| Compound | Symmetry | System | Functional | Remark | Result | expt. |
|---|---|---|---|---|---|---|
| Mg4Cd4Se7Te | Pmm2 | - | PET-OMat-S (machine-learned potential) | - | formation energy from the elements -0.90 eV/atom | - |
| WTeO6 | Cmmm | -0.8% biaxial strain in the (100) plane | r2SCAN | - | E(ε) − E(0) 3.246 meV/atom; avg. in-plane stress (+ = tension) -4.114 GPa | - |
| RuW2 | P-3m1 | - | PBEsol+DMFT | - | largest long-lived d-shell local moment in the paramagnetic state 0.160 Bohr magnetons; largest instantaneous d-shell magnetic moment 1.542 Bohr magnetons; mass enhancement factor 1.098 | - |
| wurtzite HgS | P63mc | - | vdW-DF3-opt2 | doubtful: it includes the strain energy of another functional's geometry | formation energy from the elements -0.20 eV/atom | HgS (cinnabar, P3121): formation enthalpy -13.9 kcal/mol, or -0.301 eV/atom (298 K) |
| Sn2SrRb2Se4 | C2/m | - | HSE06 | - | volume 33.8 Å3/atom | - |
| InPt5Ge | P4/mmm | (001) in-plane biaxial strain of -1.5% | r2SCAN+SOC | - | density of states within about 0.2 eV of the Fermi energy 0.400 states/eV per atom | - |
| TaYNiSrO6 | F-43m | - | SCAN | - | CBM effective mass 0.73 m₀ | - |
| SrGe2I6 | C2/m | (001) in-plane biaxial strain of +2%, no out-of-plane cell relaxation | r2SCAN+rVV10 | - | average nearest-neighbour interatomic distance 3.043 Å; shortest I nearest-neighbour distance 2.972 Å; longest center-to-vertex distance in the I coordination polyhedron 3.299 Å | - |
| Pd7Fe | Fm-3m | - | LDA | - | volume 13.9 Å3/atom | - |
| alpha-SnSe | Pnma | uniaxially strained by +1.5% along [001] | r2SCAN+rVV10 | - | CBM effective mass 0.24 m₀ | - |
| As2SSe2 | C2/m | - | rMS-RPBEl | doubtful: it includes the strain energy of another functional's geometry | formation energy from the elements -0.02 eV/atom | - |
| SnZnTi6 | P4/mmm | uniaxially strained by -2% along [001] | MACE-MPA-0 (machine-learned potential) | - | E(ε) − E(0) 0.808 meV/atom; σ (uniaxial, tension positive) -0.730 GPa | - |
| Al7Cu2Pt5 | Cmmm | - | PBEsol | - | formation energy from the elements -0.76 eV/atom | - |
| Ni8B3C | P422 | +2.4% biaxial strain in the (110) plane, other dimensions held | HISS | - | density of states within about 0.4 eV of the Fermi energy 0.330 states/eV per atom; E(ε) − E(0) 17.14 meV/atom; avg. in-plane stress (+ = tension) 12.80 GPa | - |
| Al5Ni3Pt2 | C2/m | (001) in-plane biaxial strain of +1.5% | MGGAC | - | density of states within about 0.2 eV of the Fermi energy 0.368 states/eV per atom | - |
| C8H8ClNO6 | P-1 | - | r2SCAN+D3(BJ) | doubtful | reciprocal of the direction-averaged inverse hole effective mass 4.959 m₀ | - |
| Be2Mg3Se2Te3 | Imm2 | - | optPBE-vdW | doubtful | reciprocal of the direction-averaged inverse hole effective mass 0.726 m₀ | - |
| Mo3W2Nb4 | P-3m1 | (0001) in-plane biaxial strain of -0.5% | r2SCAN | - | E(ε) − E(0) 0.890 meV/atom; avg. in-plane stress (+ = tension) -1.532 GPa | - |
| φ-In2Ag | I4/mcm | uniaxially strained by +1.5% along [110] | HSEsol | - | calculated Eg 0.00 eV | unstrained In2Ag (C16, I4/mcm): band gap 0 eV (a metal, no gap) |
| Ag2BaSiS3Se | Cmm2 | - | r2SCAN | - | formation energy from the elements -1.04 eV/atom | - |
| Ni3CoHf2Si4 | Cm | under +2.25% shear between [001] and [010] | rSCAN | - | density of states within about 0.2 eV of the Fermi energy 0.634 states/eV per atom | - |
| ZnSn2PbSe4 | P2/m | - | r2SCAN | - | volume 25.7 Å3/atom | - |
| SnPd2U2 | P4/mbm | - | HSE12 | - | calculated Eg 0.00 eV | band gap 0 eV (a metal, no gap) |
| Tl2ScLuSe4 | P2/m | - | PET-OMat-S (machine-learned potential) | - | formation energy from the elements -1.31 eV/atom | - |